Computed values

NbNaN2 (space group No. 166), +3% (0001) biaxial strain, out-of-plane dimension fixed | SCAN | me*: 0.71 m₀
Co2ReCrP2 (space group No. 31) | PBE | formation energy: -0.5 eV atom⁻¹
Ge2Mn2O5 (space group No. 164) | LDA | net spin moment: 0.6 Bohr magnetons per atom
anhydrite (CaSO4) (space group Cmcm), -1.5% biaxial strain in the (010) plane | PBEsol | lattice parameter a: 6.889 Å | lattice parameter b: 6.233 Å | c-axis length: 6.898 Å | theoretical density: 3.053 g cm⁻³ | average nearest-neighbor distance: 1.618 Å | shortest bond length from S to its first coordination sphere: 1.482 Å [measured: CaSO4 (oC24, Cmcm): a = 6.24 Å (on the paper's own axes); unstrained CaSO4 (Cmcm): density 2.96 g/cm³ (anhydrous)]
BaSnF6 (space group P2/m) | r2SCAN | mean distance between the tin site and the 8 closest atoms: 2.165 Å
Hf2PbBaO6 (space group No. 123), shear strain of +1.8% between the [100] and [001] directions | MACE-MPA-0 (machine-learned potential) | energy difference ΔE with respect to the unstrained lattice: 1.183 meV atom⁻¹ | shear stress component: 1.437 GPa
Al2Cu2Ag2Au3 (space group No. 156) | MACE-MPA-0 (machine-learned potential) | average volume per atom: 16 Å³ per atom
Pt4GeSi (space group No. 12) | r2SCAN | density of states N(E) averaged over approximately EF ± 0.2 eV: 0.235 states/eV per atom
NiCd2Al (space group Pm) | r2SCAN | density of states N(E) averaged over approximately EF ± 0.2 eV: 0.396 states/eV per atom
Ag3Sb (space group Pmm2), +1% biaxial strain in the (001) plane | r2SCAN | longest Sb–X distance (X = first-shell neighbor): 3.268 Å | strain perpendicular to the (001) plane: -1.369 %
TiMoAl4 (space group P2/c) | r2SCAN | density of states N(E) averaged over approximately EF ± 0.4 eV: 0.588 states/eV per atom
ReMoS3Se (space group No. 6), (001) in-plane biaxial strain of +3% | PBE+D3(BJ) | density of states N(E) averaged over approximately EF ± 0.4 eV: 0.456 states/eV per atom | energy difference ΔE with respect to the unstrained lattice: 15.00 meV atom⁻¹ | avg. in-plane stress (+ = tension): 4.264 GPa
CuLiO (space group No. 139) | LDA+U | average volume per atom: 11 Å³ per atom [measured: volume 11.50 Å³/atom (diffraction)]
AlGa5P3As3 (space group No. 8) | PBEsol | average volume per atom: 21 Å³ per atom
Ti (titanium) (space group No. 191) | PW91 | average volume per atom: 17 Å³ per atom [measured: Ti (P63/mmc): volume 17.64 Å³/atom (diffraction)]
FeCo (space group No. 65), (001) in-plane biaxial strain of -2% | PBEsol | density of states N(E) averaged over approximately EF ± 0.2 eV: 0.923 states/eV per atom | spin polarization near EF: -58.67 % | largest local magnetic moment (spin contribution): 2.506 Bohr magnetons | energy difference ΔE with respect to the unstrained lattice: 13.40 meV atom⁻¹ | avg. in-plane stress (+ = tension): -9.076 GPa [measured: unstrained FeCo (Pm-3m): ordered moment 2.8 μB (for Fe, ordered alloy, approximate, neutron diffraction and magnetization)]
Ba3SeTe2 (space group No. 187) | PBE | average volume per atom: 42 Å³ per atom
AgAu2Ge (space group No. 38) | PBEsol | density of states N(E) averaged over approximately EF ± 0.2 eV: 0.360 states/eV per atom
hcp Co (space group P63/mmc), -1.6% biaxial strain in the (0001) plane | PBEsol (remark: doubtful) | Fermi velocity averaged over the Fermi surface: 3.566 10⁵ m/s | energy difference ΔE with respect to the unstrained lattice: 9.654 meV atom⁻¹
Hf3Si3N8 (space group P31c) | PET-OMAD-S (machine-learned potential) (remark: without LO-TO splitting) | top zone-centre optical mode: 944 1/cm
Al2In5N7 (space group No. 166) | PET-MAD-S 1.6 (machine-learned potential) | elastic constant C44: 108.4 GPa | isotropic Poisson ratio (VRH): 0.270 | aggregate compressional wave velocity VP: 6.812 km/s | transverse elastic wave velocity in the polycrystal: 3.823 km/s | Debye temperature (elastic): 563.6 K
Zr2HfSiO8 (space group No. 12), under uniaxial strain of -2% in the [100] direction | HSE06@PBE | calculated energy gap: 4.5 eV
YAlO3 (yttrium monoaluminate) (space group No. 167), under uniaxial strain of +0.5% in the [0001] direction | PET-OMat-S (machine-learned potential) | average volume per atom: 10 Å³ per atom [measured: unstrained YAlO3 (P63/mmc): volume 12.34 Å³/atom (diffraction)]
Sn2GeSi3N8 (space group No. 5) | PET-OMat-S (machine-learned potential) | polycrystalline shear modulus in the Voigt-Reuss-Hill approximation: 95.33 GPa | E_VRH: 245.0 GPa